Simulation summary

## NaLiIrF₆ (P3̄1c)
HSE06 results
computed least direct gap: 2.16 eV

## Cs3Ti2Cl9 (P63/mmc)
HSE06 results
computed least direct gap: 2.73 eV

## Ac₃UO₆Cl₃ (P6₃/m)
r²SCAN results
computed least direct gap: 1.91 eV
computed band gap with spin-orbit coupling: 1.70 eV

## Tl₂RhNp₃O₁₂ (P1)
r2SCAN+U results
computed least direct gap: 0.34 eV
computed band gap with spin-orbit coupling: 0.23 eV

## BaMn₂Sb₂ (I4/mmm)
HSE06 results
computed least direct gap: 1.08 eV
computed band gap with spin-orbit coupling: 0.72 eV
expt.: band gap 0.41 eV (tetragonal ThCr2Si2-type, four-probe electrical resistivity)

## C₁₀H₄F₂ (P2₁/c)
r2SCAN+rVV10 results
computed least direct gap: 2.96 eV

## NaLiAs2S4 (P1)
HSE06 results
computed least direct gap: 2.13 eV
computed band gap with spin-orbit coupling: 2.10 eV

## CmF₃ (P6₃/mmc)
HSE06 results
computed least direct gap: 7.53 eV
computed band gap with spin-orbit coupling: 6.42 eV

## Mn₂Fe₃Ti(PO₄)₆ (P1)
r2SCAN+U results
computed least direct gap: 0.15 eV

## Rb₂TbErSe₄ (P2/m)
HSE06 results
remark: 4f levels left out
computed least direct gap: 2.70 eV

## Na₃Ag₃W₂O₆F₆ (R3̄)
GW (G0W0@r2SCAN) results
computed least direct gap: 4.67 eV
quasiparticle weight at valence top: 0.75
quasiparticle weight at conduction bottom: 0.81
computed band gap with spin-orbit coupling: 4.32 eV
computed least direct gap with spin-orbit coupling: 4.57 eV

## Ca₄Al₆PoO₁₂ (I4̄3m)
HSE06 results
computed least direct gap: 3.69 eV
computed band gap with spin-orbit coupling: 3.13 eV
computed least direct gap with spin-orbit coupling: 3.13 eV

## KLiPaTe₃ (Cmcm)
HSE06 results
computed least direct gap: 2.36 eV

## K₆NbAs₃O (P2₁3)
HSE06 results
computed least direct gap: 1.80 eV
computed band gap with spin-orbit coupling: 1.73 eV

## SrGe₇P₁₂ (R3̄)
HSE06 results
computed least direct gap: 1.70 eV
computed band gap with spin-orbit coupling: 1.57 eV

## Tl₂SrCeS₄ (P2/m)
HSE06 results
computed least direct gap: 1.44 eV
computed band gap with spin-orbit coupling: 0.93 eV
computed least direct gap with spin-orbit coupling: 1.31 eV

## KScSiSe₄ (P2₁/m)
HSE06 results
computed least direct gap: 2.37 eV
computed band gap with spin-orbit coupling: 2.27 eV

## Li6CrCl8 (I4/mmm)
HSE06 results
computed least direct gap: 3.06 eV

## TlCuZrTeS2 (Cmcm)
HSE06 results
computed least direct gap: 0.42 eV
computed band gap with spin-orbit coupling: 0.00 eV

## C₁₆H₃₉NaO₆Si₃ (R3)
HSE06 results
computed least direct gap: 4.84 eV
computed band gap with spin-orbit coupling: 4.80 eV

## RbZnAuS₂ (Cmme)
HSE06 results
computed least direct gap: 2.65 eV
computed band gap with spin-orbit coupling: 2.40 eV
computed least direct gap with spin-orbit coupling: 2.46 eV

## NaUBr₆ (C2)
HSE06 results
computed least direct gap: 2.84 eV

## SrFe₃(P₂O₇)₂ (P2₁/c)
HSE06 results
computed least direct gap: 4.01 eV

## defect chalcopyrite cadmium gallium telluride
HSE06 results
computed least direct gap: 2.02 eV
computed band gap with spin-orbit coupling: 1.71 eV
computed least direct gap with spin-orbit coupling: 1.71 eV